Formula; Symmetry; Theory; Result; observed
CaS4Zn3; P3m1; DFT-r2SCAN; net magnetization 0.00 Bohr magnetons per atom; -
CuSnTi2; Cmcm; DFT-r2SCAN; ΔHf -0.26 eV atom⁻¹; -
CuO4W; I41/a; r2SCAN+U; "maximum local moment m_max 0.72 μ_B; net magnetization 0.00 T; energy of the lowest non-ferromagnetic order relative to the ferromagnetic state -2 meV per magnetic atom"; CuO4W (P-1): ordered moment 0.67 μB (for Cu)
AlC2Ca; R-3m; DFT-r2SCAN; ΔHf -0.21 eV atom⁻¹; -